Computed values

| Compound | Symmetry | Method | V/N [Å³/atom] | measured |
|---|---|---|---|---|
| ZrRuSi | P-62m | PBEsol | 15.6 | volume 15.78 Å³/atom (diffraction) |